Calculated properties

| formula | space group | case | theory | remark | result | observed |
|---|---|---|---|---|---|---|
| NaAgAl<sub>2</sub>S<sub>4</sub> | I-4 | - | DFT-HSE06 | - | calculated smallest direct gap 3.821 eV | - |
| Ba<sub>2</sub>SrO<sub>3</sub> | P-3m1 | - | DFT-PBEsol | - | bulk modulus 82 GPa | - |
| zinc-blende GaN | - | +2.4% (110) biaxial strain | Stillinger-Weber (force field) | - | volume 11.8 Å³ per atom | unstrained GaN (P63mc): volume = 11.52 Å³/atom (diffraction) |
| MgPbBeSnTe<sub>4</sub> | P2/m | - | SG4 | - | formation energy -0.29 eV per atom | - |
| SrNiSi | P4/nmm | - | DFT-r2SCAN | without LO-TO splitting | highest zone-center phonon frequency 359 cm⁻¹ | - |
| SnBr<sub>2</sub>I<sub>2</sub> | C2/c | P = 4.5 GPa | HSE06+D3(BJ) | - | lowest optical phonon at the zone centre (negative if imaginary) 34.02 cm⁻¹ | - |
| AuZn<sub>2</sub>Al<sub>6</sub> | P-62m | - | r²SCAN+rVV10 | - | volume 16.2 Å³ per atom | - |
| ordered Sc<sub>0.5</sub>Ga<sub>0.5</sub>N | Pmmn | - | DFT-r2SCAN | without LO-TO splitting | highest zone-center phonon frequency 653 cm⁻¹ | - |